Computed values

Q: What does r2SCAN+rVV10 give for N2S4O2 (space group P-1)?
A: The incompressibility is 12 GPa.

Task: estimate the r2SCAN result for MoTc₂P₁₂ (space group C2/c, #15).
Answer: net spin moment 0.00 μB/atom

Q: What does r2SCAN give for Sc₂Ni₂Ge₃ (space group Cmcm, #63)?
A: The rigidity modulus is 77 GPa and the Young's modulus (Y) is 192 GPa.

Q: What does r2SCAN give for interstitial P in Hf8C2O (space group C2/m)?
A: The P binding energy (one added atom) is 1.23 eV, the volume change on inserting one P atom is 13.9 Å3 and the net spin moment change of the simulation cell after inserting one phosphorus atom is 0.00 μB.

Task: estimate the r2SCAN result for Hf₃ZnN(130) surface (space group Cmcm, #63).
Answer: r2SCAN-calculated energy of nondissociative adsorption of H₂ -0.39 eV

Q: What does r2SCAN give for Mg₈Hg₃OsS₁₂ (space group P1, #1)?
A: The atomic volume is 23.1 A^3/atom.

Q: What does G0W0@r2SCAN give for Y3InO6 (space group Ia-3) (against: water)?
A: The calculated G₀W₀ quasiparticle band gap is 4.52 eV.
Measurements on Y1.5In0.5O3 (alloy, Ia-3) find a band gap of 4.7 eV (film, UV-vis transmission).

Q: What does r2SCAN+rVV10 give for La₅Ga₂Bi(112) surface (space group I4/mcm, #140)?
A: The work function φ is 2.65 eV.

Task: estimate the r2SCAN+U result for orthorhombic scandium molybdate.
Answer: E_form -2.57 eV per atom

Task: estimate the HSE06 result for CdBe₂Se₃ (space group Fdd2, #43).
Answer: calculated smallest direct band-gap energy E_g,dir 3.34 eV and calculated band gap including spin-orbit coupling 3.23 eV

Task: estimate the r2SCAN+rVV10 result for Ag₂CdSnTe₂Se₂ (space group Fmm2, #42).
Answer: calculated density 5.89 g/cm³, energy relative to competing phases 49 meV per atom and atomization energy per atom 2.98 eV per atom

Q: What does vdW-DF-cx give for BiInTe (space group P3̄m1, #164)?
A: The E_form is -0.14 eV per atom.

Q: What does r2SCAN+rVV10 give for BaSn₂P₂ (space group R3̄m, #166)?
A: The calculated band gap is 0.43 eV.

Q: What does r2SCAN give for SrLaPt8B2 (space group P6/mmm)?
A: The calculated band gap is 0.00 eV.

Q: What does r2SCAN give for Ag₈BiCd₁₆Ga₇S₃₂(010) surface (space group Cm, #8)?
A: The surface energy is 0.38 J m-2.

Q: What does r2SCAN, with faces that a learned potential relaxed and DFT didn't give for Hf₅Al₃N (space group P6₃/mcm, #193)?
A: The E_f (5 nm NP, from slabs relaxed by MLIP, not DFT) is -0.453 eV per atom.